Simulation summary

formula & space group & system & experiment & method & remark & result \\
\hline
tetragonal WBO$_4$ & I$\bar{4}$, no. 82 & - & - & r²SCAN-L & - & reflectance at 589 nm 9.105 %; refractive index at 589 nm 1.858; extinction coefficient at 589 nm 0.088; refractive index at 193 nm 1.591; extinction coefficient at 193 nm 0.939 \\
tetragonal TiCo$_2$ & I4$_1$/amd, no. 141 & - & - & SOGGA & doubtful: it includes the strain energy of another functional's geometry & energy of formation -0.34 eV per atom \\
trigonal ordered Sn$_{0.5625}$Si$_{0.4375}$ & P3m1, no. 156 & under biaxial strain of -1.5% in the (0001) plane & - & r2SCAN meta-GGA & - & lattice constant a 4.211 Å; lattice constant c 28.59 Å; density 4.784 g/cm³; mean distance to the nearest neighbour 2.566 Å; shortest distance from Si to its first shell of neighbours 2.348 Å; longest distance from Si to its first shell of neighbours 2.630 Å \\
hexagonal NaGeSb & P6$_3$mc, no. 186 & - & - & r2SCAN meta-GGA & doubtful: the gap is so narrow that the bands may be inverted & hole mass (harmonic mean over directions) 0.298 m_e \\
orthorhombic ordered Hf$_{0.5}$Ti$_{0.5}$VSi$_2$ & Pmmm, no. 47 & - & - & HSE06 hybrid DFT & - & volume 14.3 Å³ per atom \\
orthorhombic antiperovskite Ca$_3$SiO & Pnma, no. 62 & -0.75% [100] uniaxial strain & unstrained Ca3SiO (Pnma): volume = 20.98 Å³/atom (diffraction) & HSE06 hybrid DFT & - & volume 20.8 Å³ per atom \\
orthorhombic NiPd$_4$In & Cmmm, no. 65 & - & - & PET-OMat-S (machine-learned potential) & - & energy of formation -0.24 eV per atom \\
rhombohedral Ga$_2$Al$_5$P$_4$As$_3$ & R3m, no. 160 & - & - & PET-OMAD-S (machine-learned potential) & - & volume 21.4 Å³ per atom \\
tetragonal YbH$_4$N$_2$ & I4$_1$/amd, no. 141 & - & volume = 10.04 Å³/atom (293 K, diffraction) & r2SCAN meta-GGA & - & volume 9.2 Å³ per atom \\
delafossite AgAlO2 & R-3m & -1.5% uniaxial strain along [11-20] & - & HSE06+BSE & - & binding energy of the lowest direct exciton 0.363 eV; energy of the lowest bright exciton 3.913 eV; onset of strong absorption (10 per μm) 3.699 eV; reflectance at 589 nm 17.96 %; refractive index at 589 nm 2.471 \\
Ir3Cd7 & Im-3m & -1.5% biaxial strain in the (111) plane & - & r2SCAN meta-GGA & - & volume 20.8 Å³ per atom \\
cubic PdTe$_2$ & Pa$\bar{3}$, no. 205 & - & - & DFT (PBEsol) & - & shear modulus (Hill average) 28.27 GPa; Young's modulus (Hill average) 76.96 GPa; elastic constant C11 131.4 GPa; elastic constant C12 73.03 GPa; elastic constant C44 27.68 GPa; Poisson's ratio (Hill average) 0.361 \\
hexagonal MnRuP & P$\bar{6}$2m, no. 189 & - & - & SevenNet-l3i5 (machine-learned potential) & not the ground state; without LO-TO splitting & top optical phonon 425 cm⁻¹ \\
Sr2Pd4As3 & I-4m2 & - & - & r2SCAN meta-GGA & - & energy of formation -0.90 eV per atom \\
orthorhombic CuHg$_2$AlTe$_4$ & Pmn2$_1$, no. 31 & -1% [100] uniaxial strain & - & PET-OMAD-S+D3(BJ) (machine-learned potential) & - & volume 29.3 Å³ per atom \\
Sr6SSe3Te2 & C2/m & - & - & DFT (PBEsol) & doubtful & mean electron mass 0.36 electron masses \\
KCO2H & Cmcm & -2% biaxial strain in the (100) plane & - & r2SCAN meta-GGA & - & mean electron mass 2.34 electron masses \\
tetragonal Gd$_2$MoO$_6$ & I$\bar{4}$2m, no. 121 & 4 GPa & - & HSE06 hybrid DFT & - & largest spin moment on one atom 6.843 μB \\
hexagonal close-packed Ar & - & - & Ar (Fm-3m): bulk modulus = 2.65 GPa (low-temperature) & rVV10 & - & bulk modulus 5 GPa \\
RbAuC2 & P4/mmm & - & - & DFT-LDA & - & elastic constant C33 445.9 GPa; elastic constant C44 0.78 GPa; Poisson's ratio (Hill average) 0.304 \\
NiAs-type AuSn & - & +2% (0001) biaxial strain, out-of-plane dimension fixed & - & r2SCAN meta-GGA & - & mean distance to the nearest neighbour 2.858 Å; shortest distance from Au to its first shell of neighbours 2.793 Å; longest distance from Au to its first shell of neighbours 2.923 Å \\
tetragonal RuPd$_8$ & I4/mmm, no. 139 & - & - & r2SCAN meta-GGA & - & lattice constant a 8.305 Å; lattice constant c 3.906 Å; density 11.74 g/cm³; mean distance to the nearest neighbour 2.741 Å \\
Pt3Si & C2/m & - & - & DFT (PBEsol) & - & density of states within about 0.2 eV of the Fermi level 0.214 states/eV per atom \\
CoAu5Ga2Bi2 & P3m1 & - & - & MACE-MPA-0 (machine-learned potential) & - & energy of formation 0.01 eV per atom \\
trigonal RbMgCrCl$_6$ & P312, no. 149 & collinear AFM, moments changing sign from one (0001) plane to the next & - & r2SCAN meta-GGA & - & volume 28.2 Å³ per atom \\
tetragonal CaAuAg$_3$ & I4mm, no. 107 & - & - & LAK & doubtful: it includes the strain energy of another functional's geometry & energy of formation -0.22 eV per atom \\
LaNiSnSi & Cmcm & - & - & r2SCAN meta-GGA & - & lattice constant a 4.305 Å; lattice constant b 17.77 Å; lattice constant c 4.347 Å; density 6.881 g/cm³; mean distance to the nearest neighbour 2.612 Å; shortest distance from Si to its first shell of neighbours 2.373 Å \\
monoclinic MgLi$_2$SiS$_2$Se$_2$ & C2, no. 5 & - & - & HSE06 hybrid DFT & - & mean electron mass 0.30 electron masses \\
tetragonal CoIn$_6$ & P4/mmm, no. 123 & ε = +2% along [100], all other strain components zero & - & DFT (PBEsol) & - & calculated band gap 0.00 eV \\
RhNi6Cu5 & Immm & - & - & SevenNet-l3i5 (machine-learned potential) & - & lowest optical phonon at the zone centre (negative if imaginary) 100.6 cm⁻¹ \\
tetragonal PbWF$_6$ & I4/m, no. 87 & - & - & DFT-LDA & - & density of states within about 0.2 eV of the Fermi level 1.873 states/eV per atom \\
monoclinic Sn$_3$GeSi$_8$ & Cm, no. 8 & -2.25% [001] uniaxial strain & - & GFN1-xTB (tight binding) & - & energy relative to the unstrained cell 2.517 meV/atom; uniaxial stress, positive in tension -1.470 GPa \\